First-principles data

formula, symmetry, system, theory, calculated bandgap [eV], measured
rhombohedral Ni3Fe(11-20) surface, R-3m, 6.2 Å slab, HSE06, 0.00, -
hexagonal LaScO3, P-6m2, -, HISS, 3.59, LaScO3 (Pnma): band gap 6.0 eV (onset of optical conductivity)